How well do first-principles methods describe (NH4)2Co(SO4)2·6H2O Tutton salt?

Density. Calculations give 1.99 g/cm³ with r2SCAN+U+rVV10. Experiment gives 1.902 g/cm³ (298 K) and 1.9 g/cm³ (monoclinic).

Curie-Weiss temperature. Calculations give 0.026 K with r2SCAN+U+rVV10. Measurements give -22 K (Curie-Weiss fit to paramagnetic susceptibility).

Volume. Calculations give 8.46 Å³/atom with r2SCAN+U+rVV10. Experiment gives 8.86 Å³/atom (298 K, diffraction).